Zn5SeTe4 (I-4) was studied in DFT-LDA, where its electron band mass equals 0.07 m_0. HfTi3CN (Amm2, orthorhombic) was studied in vdW-DF, where its density of electronic states g(E) within roughly 0.2 eV on either side of the Fermi level equals 0.608 states/eV per atom. Within r²SCAN, GaSbO4 (P2/c) is found to have an electron band mass of 0.23 m_0. Ba2GaO3Br (P4/nmm, tetragonal) was studied in HSE, where its computed direct gap E_g,dir equals 3.523 eV and its harmonic mean of the directional hole effective masses equals 1.747 m_0. Ba2ZrTaO6 (P4/mmm, tetragonal) was studied in PBEsol+U, where its density of electronic states g(E) within roughly 0.2 eV on either side of the Fermi level equals 0.211 states/eV per atom. Within r2SCAN+rVV10, GaBr2I (C2/m, monoclinic) is found to have a computed direct gap E_g,dir of 1.869 eV. Be3MgSeTe3 (R3m, rhombohedral) was studied in GGA-PBEsol, where its Debye temperature from elastic constants equals 281.6 K. fluorite-type PtAl2 (-2.4% uniaxial strain along [111]) was studied in r²SCAN, where its cell length a equals 5.891 angstrom, its ρ equals 8.096 g/cm^3, its nearest-neighbor distance averaged over all atoms equals 2.532 angstrom, its minimum distance from Al to its nearest neighbors equals 2.532 angstrom, its longest Al–neighbour distance in the first coordination sphere equals 2.558 angstrom and its mean transverse strain ε_trans equals 0.848 %. In the lab, unstrained PtAl2 (Fm-3m) shows a density of 7.963 g/cm³ (X-ray). In the lab, unstrained PtAl2 (cubic, Fm-3m) shows a = 5.922 Å. VCr3B2 (Fmm2) (-0.8% uniaxial strain along [001]) was studied in HSE, where its atomic volume equals 9 Å3/atom. Cd3Hg3Se2Te4 (Cm, monoclinic) (+2.4% uniaxial strain along [010]) was studied in CAM-B3LYP, where its computed bandgap energy equals 2.9 eV. Mg2SrS3 (P-3m1, trigonal) was studied in MS0, where its electron band mass equals 0.49 m_0. Within BEEF-vdW, Ti2S2SeTe (P3m1, trigonal) (remark: without LO-TO splitting) is found to have a highest-frequency Γ mode without LO–TO splitting of 349 cm⁻¹. Within GGA-PBEsol, PtNiGeSi (Pmn21, orthorhombic) is found to have a Debye temperature from elastic constants of 361.2 K. Mg2InN (P63/mmc, hexagonal) was studied in PET-MAD-S 1.6 (machine-learned potential), where its C44 equals 20.13 GPa and its ν_H equals 0.250. Within GGA-PBEsol, Ti3NiCu8 (P-3m1) is found to have an atomic volume of 12 Å3/atom. Within r²SCAN, SrNbO3 (I4/mcm, tetragonal) is found to have an atomic volume of 13 Å3/atom. Measurements on SrNbO3 (Pnma) find a volume of 13.07 Å³/atom (diffraction).